compound & space group & system & functional & remark & result & lab value \\
\hline
Sn₂CdZn₃O₈ & Pm, no. 6 & -1.2% uniaxial strain along [001] & AM05 & - & mean electron effective mass 0.16 electron masses & - \\
MgZnO2 & P-4m2 & -1.2% biaxial strain in the (001) plane & optB88-vdW & - & volume 12.2 Å³ per atom & - \\
SnSiGe2 & Cm & +1% biaxial strain in the (001) plane & DFT-r2SCAN & - & energy relative to the unstrained cell 2.036 meV/atom; mean in-plane stress, positive in tension 1.391 GPa & - \\
NiPtFePd & Pmmm, no. 47 & - & DFT (LDA) & - & volume 12.7 Å³ per atom & - \\
Ga₂NAs & P4̄m2, no. 115 & - & revPBE & - & volume 17.9 Å³ per atom & - \\
ZnCl₂ & - & 2D slab, +2% biaxial strain in its plane & DFT-PBE & - & electron affinity 3.64 eV & - \\
Co₂PdTiSi₄ & Pm, no. 6 & at 8 GPa & DFT-PBEsol & - & lattice constant a 4.424 Å; lattice constant b 3.777 Å; lattice constant c 5.777 Å; density 6.623 g/cm³; mean distance to the nearest neighbour 2.328 Å; mean distance from the Ti site to its 16 nearest neighbours 2.841 Å & - \\
ZrHfN2 & P4/mmm & - & revTPSS & - & volume 11.8 Å³ per atom & - \\
Sr3Ru2O7 & I4/mmm & -2% uniaxial strain along [100] & MACE-MPA-0 (machine-learned potential) & - & volume 13.4 Å³ per atom & unstrained Sr3Ru2O7 (I4/mmm): volume = 12.96 Å³/atom (diffraction) \\
Ni & Fm-3m & - & DFT-PBEsol & - & volume 10.4 Å³ per atom & volume = 10.94 Å³/atom (diffraction) \\
PdCuNa₄F₈ & P1̄, no. 2 & -1.6% biaxial strain in the (100) plane & DFT-r2SCAN & - & volume 12.4 Å³ per atom & - \\
PbHg₂MgO₄ & Pmmm, no. 47 & at 3 GPa & DFT-PBE & - & lattice constant a 3.308 Å; lattice constant b 4.931 Å; lattice constant c 6.939 Å; density 10.22 g/cm³; mean distance to the nearest neighbour 2.311 Å; mean distance from the Pb site to its 6 nearest neighbours 2.579 Å & - \\
Ga₂In₄P₃Sb₃ & Cm, no. 8 & -1.6% biaxial strain in the (001) plane & PBEsol0 & - & theoretical smallest direct gap 1.112 eV & - \\
Cr₂MoTi & Fm3̄m, no. 225 & - & DFT-r2SCAN & - & density of states within about 0.2 eV of the Fermi level 1.022 states/eV per atom; mean Fermi velocity 4.150 10⁵ m/s & - \\
BaCaPI & Pmm2 & - & DFT-PBEsol & - & formation energy -1.16 eV per atom & - \\
HgZnSeTe & Pmm2, no. 25 & - & PET-MAD-S 1.6+D3(BJ) (machine-learned potential) & - & volume 28.3 Å³ per atom & - \\
WNb₆C₂P₅ & P3m1, no. 156 & - & revTPSS & doubtful: it includes the strain energy of another functional's geometry & formation energy -0.72 eV per atom & - \\
Hg₃Cd₂SeTe₄ & Imm2, no. 44 & - & DFT-PBE & - & volume 34.4 Å³ per atom & - \\
NaCsF₂ & R3̄m, no. 166 & - & GW (G0W0@PBE) & - & theoretical smallest direct gap 8.623 eV & - \\
CdCl2 & P-3m1 & - & r2SCAN+D3(BJ) & - & formation energy -1.41 eV per atom & CdCl2 (R-3m): formation enthalpy = -391.5 kJ/mol (298 K) \\
Nb2RhCoAl4 & R-3m & at 12 GPa & WC & - & net magnetic moment 0.55 μB per atom & - \\
Zn₅Se₃Te₂ & Imm2, no. 44 & +2% uniaxial strain along [001] & DFT-r2SCAN & - & volume 25.1 Å³ per atom & - \\
In₆As₅N & P31m, no. 157 & - & DFT-r2SCAN & - & formation energy -0.29 eV per atom & - \\
Sn₂YKO₆ & Amm2, no. 38 & started as Cm & SCAN & - & energy relative to the Amm2 structure 0.00 meV/atom & - \\
GeSiO₄ & P2₁, no. 4 & +1.6% uniaxial strain along [001] & DFT-PBEsol & - & lattice constant a 4.999 Å; lattice constant b 5.035 Å; lattice constant c 7.145 Å; density 3.042 g/cm³; shortest distance from Si to its first shell of neighbours 1.619 Å; longest distance from Si to its first shell of neighbours 1.631 Å & - \\
CsCl-type CsI & Pm-3m & - & DFT-PBE & - & bulk modulus 10 GPa & bulk modulus = 12.2 GPa \\
Si₅GeN₈ & Pm, no. 6 & -1.2% uniaxial strain along [010] & DFT-PBEsol & - & volume 10.7 Å³ per atom & - \\
AlScO₃ & C2/m, no. 12 & -1.6% biaxial strain in the (001) plane & MACE-MPA-0 (machine-learned potential) & - & volume 11.3 Å³ per atom & unstrained AlScO3 (Pnma): volume = 9.30 Å³/atom (293 K, diffraction) \\
Ge₂Sc₂SeTe₄ & Cm, no. 8 & - & MACE-MPA-0 (machine-learned potential) & without LO-TO splitting & highest zone-center phonon frequency 176 cm⁻¹ & - \\
Zr₂S₃Se & - & 2D slab & rVV10 & - & ionization potential 6.19 eV & - \\
PtIrGe₂ & Pmn2₁, no. 31 & at 6 GPa & DFT-r2SCAN & - & longest distance from Ir to its first shell of neighbours 3.056 Å; change in volume -3.018 % & - \\
La2FeAlO6 & P4/mmm & - & PET-OMat-S (machine-learned potential) & - & volume 11.3 Å³ per atom & - \\